Calculated properties

| formula | space group | system | functional | remark | result | lab value |
|---|---|---|---|---|---|---|
| IrSe2 | P-3m1, no. 164 | +1.2% equibiaxial strain in (0001) | PBE+D3(BJ) | - | minimum optical phonon frequency ω_min at the Γ point (imaginary modes negative) 150.3 cm^-1 | - |
| HfZr2Nb2N5 | R3m, no. 160 | under uniaxial strain of -1% in the [0001] direction | GGA-PBE | - | V/N 11 Å^3/atom | - |
| A15 V3Si | Pm-3n | - | GGA-PBEsol | - | DOS within ~0.2 eV of E_F 1.528 states/eV per atom | - |
| ordered Mg0.375Cd0.625S0.875Se0.125 | P3m1, no. 156 | - | MACE-MPA-0 (machine-learned potential) | - | formation energy from the elements -0.9 eV atom⁻¹ | - |
| ordered Ga0.5Al0.5Sb0.5As0.5 | R3m, no. 160 | - | DFT-LDA | - | minimum optical phonon frequency ω_min at the Γ point (imaginary modes negative) 56.87 cm^-1 | - |
| ordered YAlGe0.5Si0.5 | Amm2, no. 38 | under 8 GPa | optB88-vdW | - | calculated VBM–CBM gap 0.0 eV | - |
| rock-salt CsCl | Fm-3m | - | GGA-PBEsol | doubtful | hole effective mass m_h* harmonically averaged over directions 1.800 m0 | - |
| Ag2NiSn | Pm, no. 6 | - | GGA-PBEsol | - | formation energy from the elements 0.0 eV atom⁻¹ | - |
| CoNi2Cu | P-6m2, no. 187 | - | GGA-PBE | - | formation energy from the elements 0.0 eV atom⁻¹ | - |
| Pd3Ni4 | R-3m, no. 166 | collinear AFM, moments changing sign from one (11-20) plane to the next | GGA-PBE | doubtful | DOS within ~0.4 eV of E_F 1.873 states/eV per atom | - |
| ordered Ga0.625Al0.375As0.25Sb0.75 | Pm, no. 6 | under uniaxial strain of +1.6% in the [010] direction | GGA-PBEsol | - | strain energy 1.521 meV/atom; uniaxial stress (tension positive) 1.171 GPa | - |
| Pt3NiSi4 | Pm, no. 6 | - | LAK | - | DOS within ~0.2 eV of E_F 0.254 states/eV per atom | - |
| BaSnGe3O9 | P-6c2, no. 188 | +3.6% equibiaxial strain in (10-10) | GGA-PBEsol | - | c 10.70 Å; mass density 4.614 g cm⁻³; ⟨d_NN⟩ 1.856 Å; minimum first-shell distance around Ba 2.779 Å; distance from barium to the furthest atom in its first coordination sphere 2.885 Å; out-of-plane strain ε_⊥ for the (10-10) orientation -3.382 % | unstrained BaSnGe3O9 (P-6c2): a = 6.894, c = 10.233 Å (diffraction) |
| ordered Si0.5Ge0.5 | Pmma, no. 51 | uniaxial ε_[001] = +3.6%, ε_⊥ = 0 | Tersoff (force field) | - | minimum optical phonon frequency ω_min at the Γ point (imaginary modes negative) 182.2 cm^-1 | - |
| Al2AsP | P3m1 | +1.5% biaxial strain in the (10-10) plane | GGA-PBE | - | static ε_r 11 | - |
| CoNi3Si4 | Pm, no. 6 | - | GGA-PBE | - | V/N 12 Å^3/atom | - |
| Cd2SSe | P-6m2 | -1.2% biaxial strain in the (0001) plane | r²SCAN | - | minimum optical phonon frequency ω_min at the Γ point (imaginary modes negative) 61.42 cm^-1 | - |
| WMoSe3Te | P3m1 | - | rev-vdW-DF2 | - | V/N 22 Å^3/atom | - |
| Ga2AlAs3 | Imm2 | - | PBE+D3(BJ) | - | V/N 23 Å^3/atom | - |
| Cd2ZnTe3 | P3m1, no. 156 | - | bond-order (force field) | - | V/N 32 Å^3/atom | - |
| GeSi5 | Imm2 | at 4 GPa | PBE+SOC | - | calculated VBM–CBM gap 0.4 eV | - |
| ordered MoS0.5SeTe0.5 | P3m1, no. 156 | shear strain of +6.75% between the [11-20] and [0001] directions | DFT-LDA | - | strain energy 5.138 meV/atom; tangential stress 1.060 GPa | - |
| AuC6 | P6/mmm | - | PET-OMAD-S (machine-learned potential) | - | minimum optical phonon frequency ω_min at the Γ point (imaginary modes negative) -48.75 cm^-1 | - |
| wurtzite GaN | P63mc | +3% biaxial strain in the (0001) plane | GFN1-xTB (tight binding) | - | V/N 14 Å^3/atom | unstrained GaN (P63mc): volume 11.52 Å³/atom (diffraction) |